DFT results

Compound, Symmetry, Case, Functional, Remark, Result, measured
CdMgSSe, "P4/mmm, tetragonal", "Au dopant on a Mg site, site fraction 1/8", PBEsol, -, density of states within about 0.4 eV of the Fermi level 0.125 states/eV per atom, -
WSSe, Pnma, "sheet, 1 layer", HSE06+D3(BJ), -, calculated smallest direct gap 2.177 eV; hole mass (harmonic mean over directions) 0.377 m_e, "WSSe (alloy, P63/mmc): optical gap 1.77 eV (1 layer, micro-photoluminescence peak)"
Ba3SrAg, Pm-3m, -, r2SCAN, -, density of states within about 0.4 eV of the Fermi level 1.287 states/eV per atom, -
La-Y compound La2Y3, "R-3m, rhombohedral", "(11-20) face, slab thickness = 7.2 Å", HSE12, -, density of states within about 0.2 eV of the Fermi level 1.043 states/eV per atom, -
B2GeMgO6, "R-3, rhombohedral", "neutral O vacancy defect, 40-atom simulation cell, with respect to the elemental phases", LDA, doubtful: it includes the strain energy of another functional's geometry, formation energy 6.12 eV, -
gold silver sulfide AuAg2S2, "I4/mmm, tetragonal", -, PBEsol, -, formation energy -0.03 eV/atom, -
titanium oxide Ti3O4, "Fmmm, orthorhombic", -, r2SCAN, -, calculated band gap 0.00 eV, -
La-Ir-Pd compound La2IrPd, "Fm-3m, cubic", "(110) face, slab thickness = 10.1 Å", r²SCAN+SOC, doubtful: it includes the strain energy of another functional's geometry, surface energy 0.78 J/m2, -
Zr2Si, I4/mcm, "V substituting for Zr, 1 in 16", PET-MAD-S 1.6 (machine-learned potential), -, substitution energy 1.15 eV, -
Sr3Ca4Zn, P4/mmm, "(110) surface, 11.0 Å film", r2SCAN, -, density of states within about 0.2 eV of the Fermi level 1.184 states/eV per atom, -
(11-20) AsC2SiTi4 surface, "P-6m2, hexagonal", slab thickness = 6.2 Å, LDA, -, calculated band gap 0.00 eV, -
Al4CdP4Se, "R3m, rhombohedral", -, DD-r²SCANH, -, calculated widest gap near the Fermi level 2.579 eV; calculated gap between filled and empty levels 2.579 eV, -
Ag2ZnSnS3Te, P1, "Se substituting for Te, 1 in 4", r²SCAN0, -, calculated widest gap near the Fermi level 1.870 eV; calculated gap between filled and empty levels 1.870 eV, -
CuO7P2Zn, "C2, monoclinic", -, HSE06, -, calculated gap between filled and empty levels 3.523 eV; largest spin moment on one atom 0.813 μB, -
(111) BBi2Pd6 surface, "Fm-3m, cubic", slab thickness = 14.5 Å, vdW-DF2, doubtful: it includes the strain energy of another functional's geometry, surface energy 0.45 J/m2, -
As3GaIn5Sb3, "P3m1, trigonal", "neutral In interstitial, 36-atom simulation cell, with respect to the elemental phases", PBEsol+D3(BJ), doubtful: it includes the strain energy of another functional's geometry, formation energy 1.23 eV, -
Mo-Rh compound Mo3Rh5, "Amm2, orthorhombic", "neutral Rh vacancy defect (site 3 of 3), 32-site supercell", HISS, -, density of states within about 0.4 eV of the Fermi level 0.546 states/eV per atom, -
palladium platinum germanide Pd5PtGe3, "Amm2, orthorhombic", -, r2SCAN, -, formation energy -0.52 eV/atom, -
stannite Cu2HgSe4Sn, "I-42m, tetragonal", -, HSE12, -, calculated band gap 0.60 eV, "band gap 0.17 eV (stannite, 300 K, direct)"
RbSrCl2Br, P4/mbm, "(100) surface, 7.6 Å film", sX-LDA, -, electron affinity 2.27 eV, -
barium palladium antimonide BaPd2Sb2, "P4/nmm, tetragonal", -, r2SCAN, -, volume 24.6 Å³/atom, -
zirconium cobalt silicide Zr2Co12Si7, "P-6, hexagonal", "In dopant on a Si site (site 1 of 3), site fraction 1/14", BEEF-vdW, "doubtful: the moment doesn't fit the electron count, so bands are partly filled on this k-mesh", calculated gap between filled and empty levels 0.000 eV, -
Sc-Pd-Sn compound ScPd6Sn2, "P-62m, hexagonal", "(10-10) face, slab thickness = 6.5 Å", PBEsol, -, work function 4.67 eV, -
Mn-Fe-Ir-Al compound MnFeIrAl, "R3m, rhombohedral", "Co dopant on a Fe site, site fraction 1/8", PBEsol, doubtful, substitution energy -0.14 eV, -